Simulation summary

| formula | symmetry | system | theory | remark | result | measured |
|---|---|---|---|---|---|---|
| Fe2Nb4N(100) | Fd-3m | Nb-terminated, with 2 Fe beneath and, on the other side, terminated by 4 Nb, with Nb beneath | r²SCAN | - | avg. surface energy γs 2.91 J/m²; mean tensile surface stress averaged over in-plane directions 2.5 N/m | - |
| ordered In0.5Al0.5N | Pmc21 | carbon substitutional on nitrogen, 2a site (0, 0.19, 0.59), in equilibrium with the host's decomposition products | r²SCAN with HSE06 band edges | - | formation energy E_f of the defect with charge +1 for a Fermi level at the top of the valence band 3.79 eV; formation energy E_f of the defect with charge 0 for a Fermi level at the top of the valence band 3.73 eV; formation energy E_f of the defect with charge -1 for a Fermi level at the top of the valence band 4.95 eV | - |
| Sc4BBi2(103) | I4/mmm | Sc-terminated, with ScB beneath and, on the other side, Bi-terminated, with Sc beneath | r²SCAN | - | avg. surface energy γs 1.14 J/m²; mean tensile surface stress averaged over in-plane directions 0.8 N/m | - |
| BaSrSiO4 | Pnma | random alloy | r²SCAN | The cell didn't keep the structure that is given, since the atoms of one kind of site moved 0.28 Å together, so its values are those of a distorted form | E_form -3.26 eV atom⁻¹ | - |
| Co6Si2B(11-20) | P-62m | terminated by 2 Co, with Si2B beneath | r²SCAN | - | E_vac − EF 4.54 eV | - |
| rubidium calcium bromide (RbCaBr3) | Pnma | (010) slab, terminated by a half layer of RbBr, with Br beneath, from the bulk band edges | HSE | - | ionization potential 7.13 eV | - |
| aluminum nitride (AlN) | - | hafnium–sulfur complex (Hf_Al–S_N) | r²SCAN | - | pairing energy for (Hf_Al-S_N)^2+ from Hf_Al^+ + S_N^+ (isolated defects minus complex) -0.77 eV; pairing energy for (Hf_Al-S_N)^+ from Hf_Al^0 + S_N^+ (isolated defects minus complex) 0.30 eV; pairing energy for (Hf_Al-S_N)^0 from Hf_Al^0 + S_N^0 (isolated defects minus complex) 0.90 eV | - |
| xenotime-type lutetium arsenate(100) | - | O-terminated, with LuAsO2 beneath | r²SCAN | - | surface energy σ 0.74 J/m² | - |
| TiZr3Ba4O12(101) | P4/mmm | terminated by O (out of BaO), with TiO (out of TiO2), O (out of BaO), ZrO (out of ZrO2) and BaO beneath, from the bulk band edges | r²SCAN | - | electron affinity χ 4.05 eV | - |
| AlSr2GeP | P21/m | antisite germanium on the phosphorus sublattice | HSE | - | acceptor ionization energy (0/−) 0.52 eV; charge-state transition level (0/−) under the CBM 0.17 eV | - |
| PaH2Cl2 | R-3m | - | r²SCAN+rVV10 | - | minimum Pa–H interatomic distance 2.17 Å; minimum H–Cl interatomic distance 2.46 Å | - |
| RuTiGe(110) | Ima2 | Ti-terminated, with Ru beneath and, on the other side, RuGe-terminated, with Ge beneath | r²SCAN | - | avg. surface energy γs 2.15 J/m²; mean tensile surface stress averaged over in-plane directions 1.3 N/m | - |
| Hf4NiP | P4/mcc | (101) surface, ending in 2 Hf over NiP | r²SCAN | - | surface energy σ 1.99 J/m² | - |
| cesium hexafluorozirconate (Cs2ZrF6) | P-3m1 | native fluorine interstitial, under the most favorable growth conditions for the defect | r²SCAN with HSE06 band edges | - | ΔHf (EF = E_VBM + Eg/2) -0.12 eV | - |
| Cs9Tl4O3 | I23 | (110) surface, ending in Cs (out of CsO) over Tl, Cs, TlO and Cs2Tl4 | r²SCAN | - | E_vac − EF 1.90 eV | - |
| BiY3O7 | P-1 | magnesium substitutional on yttrium, Wyckoff site 2i, x = 0.46, y = 0.99, z = 0.25 | HSE | - | charge-state transition level (+/−) referenced to the VBM 0.95 eV; charge-state transition level (+/−) under the CBM 2.10 eV | - |
| alpha-Al2O3 | R-3c | C on Al's site next to Y on Al's site | HSE | C_Al–Y_Al(-4) has rearranged away from the named sites; the host may rearrange around C_Al–Y_Al(-4) | total magnetization for charge state q = -4 1 μ_B | - |
| NpCl3F | C2/m | - | r²SCAN+rVV10 | - | convex hull distance ΔE_hull 36 meV/atom; cohesive energy (E_coh) 4.55 eV atom⁻¹; ρ 5.16 g/cm^3; formation energy with SOC -2.575 eV atom⁻¹ | - |
| CaCu2S2 | P-3m1 | (10-11) surface, ending in Cu over S, from the bulk band edges | r²SCAN | - | ionization potential 3.96 eV | - |
| In2BaO4 | P21/c | chlorine substitutional on oxygen, 4e site (0.09, 0.69, 0.45) | HSE | - | charge-state transition level (+/0) referenced to the VBM 2.78 eV; donor ionization energy (+/0) 0.00 eV | - |
| marcasite-type RuAs2 | Pnnm | (101) surface, ending in As over Ru | r²SCAN | - | E_vac − EF 4.85 eV | - |
| MgTi2O10P2 | P21/c | chlorine substitutional on oxygen, 4e site (0.23, 0.16, 1.0) | r²SCAN with HSE06 band edges | further charges may be stable | charge-state transition level (+/0) referenced to the VBM 3.68 eV; donor ionization energy (+/0) 1.39 eV | - |
| Sn2Al3RuY3 | P-62m | neutral ruthenium vacancy, Ru-rich | r²SCAN | - | formation energy before relaxation 3.28 eV; change in total magnetic moment 0.0 μ_B | - |
| wolframite-type ScNbO4 | P2/c | N on O's site, site 4g at 0.28 0.39 0.06, in the growth that favours it most | r²SCAN with HSE06 band edges | further charges may be stable | ΔHf (EF = E_VBM + Eg/2) 2.24 eV | - |
| CaY2S4 | Pnma | interstitial Ca, in the growth that favours it most | r²SCAN with HSE06 band edges | further charges may be stable | formation energy E_f of the defect with charge +2 for a Fermi level at the top of the valence band -1.21 eV; formation energy E_f of the defect with charge +1 for a Fermi level at the top of the valence band 1.13 eV; formation energy E_f of the defect with charge 0 for a Fermi level at the top of the valence band 3.56 eV | - |
| Pd4B(110) | C2/c | Pd-terminated, with Pd, Pd and B beneath | r²SCAN | - | mean in-plane tensile surface stress 1.3 N/m | - |
| A-type Y2O3 | P-3m1 | Y vacancy | r²SCAN with HSE06 band edges | further charges may be stable | ZPL (e⁻ capture at q = +1) 4.25 eV; Franck–Condon shift for electron capture at charge +1 3.49 eV | - |
| NiAs-type SnIr | - | - | r²SCAN | - | atomic volume 19.4 A^3/atom | volume 19.05 Å³/atom (diffraction) |
| tetragonal perovskite strontium hafnate | - | antisite hafnium on the strontium sublattice | HSE | The perfect crystal gains by a distortion that a defect or a carrier set off in another calculation, so it is probably unstable at 0 K, and these numbers are for the undistorted form | charge-state transition level (2+/+) referenced to the VBM 4.82 eV; charge-state transition level (2+/+) under the CBM 0.91 eV; charge-state transition level (+/0) referenced to the VBM 5.29 eV; donor ionization energy (+/0) 0.43 eV; acceptor ionization energy (0/−) 5.32 eV; charge-state transition level (0/−) under the CBM 0.41 eV | - |
| 2H-MoS2 | P63/mmc | W on Mo's site next to a vacancy of Mo | HSE | - | pairing energy for (W_Mo-V_Mo)^0 from W_Mo^0 + V_Mo^0 (isolated defects minus complex) -0.11 eV; pairing energy for (W_Mo-V_Mo)^- from W_Mo^0 + V_Mo^- (isolated defects minus complex) -0.12 eV; pairing energy for (W_Mo-V_Mo)^2- from W_Mo^0 + V_Mo^2- (isolated defects minus complex) -0.04 eV | - |
| BeNa2SiO4 | P21/c | oxygen vacancy, 4e site (0.06, 0.24, 0.38) | r²SCAN with HSE06 band edges | further charges may be stable | charge-state transition level (2+/+) referenced to the VBM 2.77 eV; charge-state transition level (2+/+) under the CBM 3.76 eV; charge-state transition level (+/0) referenced to the VBM 3.07 eV; donor ionization energy (+/0) 3.46 eV | - |
| CdI2-type zirconium diselenide | - | aluminum substitutional on zirconium | HSE | - | acceptor ionization energy (0/−) 0.00 eV; charge-state transition level (0/−) under the CBM 0.96 eV | - |